Calculated properties

With PBE, we obtain for InCu7O4 (C2/m) a directionally averaged hole effective mass (harmonic mean) of 1.453 m₀. With PET-OMAD-S (machine-learned potential), we obtain for Ag3Cu3Sn2 (No. 25) (+1.5% biaxial strain in the (001) plane) an atomic volume of 16.2 Å³/atom. Calculations on MnO4Sr2 (No. 139) (+1.6% biaxial strain in the (001) plane, other dimensions held) with PBE yield a total magnetic moment per atom of 0.00 μ_B/atom. With PBEsol, we obtain for AlGa3P4 (No. 38) (+1.5% biaxial strain in the (001) plane) a maximum first-shell bond length around aluminum of 2.374 angstrom and a lattice strain Δd/d_0 of the (001) planes of -1.410 %. With PBEsol, we obtain for HfZrSn2Se8 (C2) (-3% biaxial strain in the (010) plane) (remark: doubtful) a directionally averaged hole effective mass (harmonic mean) of 0.642 m₀. Calculations on an isolated sheet of F12MnSb2 (+0.75% uniaxial strain in its plane, at right angles to a shortest lattice vector) with HSE03 yield a largest atomic spin magnetic moment of 4.289 μ_B. With PBEsol, we obtain for yttrium scandate (No. 140) an energy per atom referenced to the R-3c structure of 99.61 meV/atom. With SevenNet-0 (machine-learned potential), we obtain for LiTl3Ga3Bi (P4mm) (+3.6% shear strain between [110] and [001]) an elastic strain energy of -0.716 meV/atom and a shear stress component of 0.080 GPa. With PBEsol, we obtain for Cs2MnS2 (No. 72) an atomic volume of 31.7 Å³/atom. In the lab, it shows a volume of 33.54 Å³/atom (diffraction). With LDA, we obtain for rutile stannic oxide (No. 136) (+1.5% biaxial strain in the (001) plane, other dimensions held) a frequency of the lowest Γ-point optical mode (negative values denote imaginary frequencies) of 89.46 cm-1. Calculations on SSeSn (No. 8) (-1% uniaxial strain along [010]) with HSE06@PBE yield a computed VBM–CBM gap of 1.22 eV. Measurements on SSeSn (alloy, P-3m1) find a band gap of 1.59 eV (nanostructure, diffuse reflectance). With SevenNet-0 (machine-learned potential), we obtain for HfO6Pb2Zr (No. 87) a heat of formation of -2.53 eV atom⁻¹. Calculations on Ag3In4Sn (Pm) with PET-OMat-S (machine-learned potential) yield a VRH shear modulus G of 8.34 GPa and an E_VRH of 23.56 GPa. Calculations on Mg5STe4 (No. 160) with LDA yield a heat of formation of -0.90 eV atom⁻¹. Calculations on CdSn2O3 (C2/m) (+2.4% uniaxial strain along [010], other dimensions held) with LDA yield a computed VBM–CBM gap of 0.98 eV. Calculations on CoPSbTi (No. 156) (at 2 GPa) with PBEsol yield a unit-cell edge length a of 3.487 angstrom, a lattice constant c of 5.929 angstrom, a ρ_calc of 6.902 g cm⁻³, an avg. NN distance r_NN of 2.380 angstrom and a mean distance between the cobalt site and the 7 closest atoms of 2.397 angstrom.